Calculated properties

crystal, space group, system, method, result, lab value
InAlSb2, Pna21, -, r²SCAN+rVV10, total magnetic moment per atom 0.00 Bohr magnetons per atom, -
Ag3In8Ga, Pm-3m, -, r²SCAN, width of the photon-energy range with indefinite permittivity 0.00 eV; chroma C* 1; CIE L* 93; a* value 0.00; color coordinate b* 1; smallest principal plasma frequency ħω_p 6.36 eV, -
GaAl2C, P-3m1, -, r²SCAN, heat of formation -0.04 eV atom⁻¹, -
Zn19Ta14Te18S4, P-4m2, "wavelength: 555, thickness: 200", "r²SCAN, from the optical spectrum", free-carrier plasma energy 1.71 eV, -
B1 Ge2 Os3 Sc3(10-11) slab, P-6, -, r²SCAN, surface energy 2.03 J/m2, -
CsHf2Zr4As3Te6, C2/m, -, r²SCAN, heat of formation -1.22 eV atom⁻¹, -
InGa2P3 (indium gallium phosphide), Imm2, -, HSE, computed band gap 2.17 eV, -
Co8 Cu1 Ge8 Ta9 Zn1, P31m, temperature: 300, "Boltzmann equation in PET-MAD, on a structure that the potential relaxed and DFT didn't", "mean LTC at 300 K (phonon Boltzmann equation, machine-learned force field) 14.55 W m⁻¹ K⁻¹; κ_L along the highest-κ_L direction (BTE, MLIP, 300 K) 14.66 W m⁻¹ K⁻¹; lattice thermal conductivity along the least conductive direction at 300 K (BTE, machine-learned potential) 14.31 W m⁻¹ K⁻¹; ratio of maximum to minimum directional lattice thermal conductivity at 300 K from the Boltzmann transport equation with a machine learning interatomic potential 1.02; MLIP-BTE average κ_lat at 300 K with no isotope scattering 14.66 W m⁻¹ K⁻¹; mean frequency-normalised phonon linewidth at 300 K from MLIP-based Boltzmann transport 0.53 %", -
Co4 Ge3 Sb6 Te3, R-3, -, HSE, computed band gap 0.96 eV, -
VWO4 (vanadium tungsten oxide), Pnc2, -, r²SCAN+U, heat of formation -2.29 eV atom⁻¹, -
Tm2O2(O2), C2/m, -, r²SCAN, modulus of elasticity in shear 72 GPa; E-modulus 189 GPa, -
ScZr2N3, P-3m1, -, anisotropic Eliashberg theory in r²SCAN, anisotropic Migdal–Eliashberg critical temperature T_c calculated with r²SCAN 8.8 K, -
MoO(PO4), Cc, -, r²SCAN+U, mean free path at which the normalized cumulative κ_ph reaches 0.5 at 300 K in r²SCAN+U BTE calculations 29.1 nm; four-phonon scattering fraction for heat-carrying modes at 300 K from the Boltzmann transport equation with r2SCAN+U 18.5 %, -
ErCoSb (erbium cobalt antimonide), F-43m, -, r²SCAN, average volume per atom 21.0 A^3/atom, -
Mn2O3 (manganese oxide), R-3, -, r²SCAN+U, compression modulus 177 GPa, "Mn2O3 (Ia-3): bulk modulus 169.1 GPa (powder, synchrotron X-ray diffraction in a diamond anvil cell)"
CsPbCu4Br7 (cesium lead copper bromide), F-43m, -, r²SCAN+rVV10, density 5.10 g/cm3; ΔE vs. competing phases 40 meV atom⁻¹; cohesive energy E_c 3.12 eV atom⁻¹, -
LiRu7N, Amm2, -, r²SCAN, heat of formation -0.05 eV atom⁻¹, -
OsGa2, I4/mmm, -, r²SCAN, density 12.97 g/cm3; ΔE vs. competing phases 88 meV atom⁻¹; cohesive energy E_c 4.77 eV atom⁻¹; DOS at the Fermi level 0.01 per eV per atom, -
Cs2Si2Te5, P213, (110) surface, r²SCAN+rVV10, surface energy 0.19 J/m2, -
ScRh2In, P4/mmm, (111) surface, r²SCAN, electron work function 4.56 eV, -
C1 F7 N1, R3m, -, HSE, computed smallest direct gap 9.53 eV, -
ZnAs2 (zinc arsenide), P41212, (001) face, r²SCAN+rVV10, surface energy 0.58 J/m2, -
Al2 Ge1 Mg1 Se2, I-4m2, -, r²SCAN+rVV10, density 3.50 g/cm3; ΔE vs. competing phases 40 meV atom⁻¹; cohesive energy E_c 3.87 eV atom⁻¹, -
InSnTe2, R-3m, spin-orbit: if heavy, "Eliashberg theory (on r²SCAN's linear response, with PBEsol's spin-orbit correction)", "intrinsic coherence length ξ_0 (r²SCAN, SOC-corrected where applicable) 94 nm; relative width of the superconducting gap distribution on the Fermi surface in r2SCAN, with any spin-orbit coupling correction 15 %; r2SCAN λ⟨ω²⟩ with spin-orbit correction where applied 71 meV²", -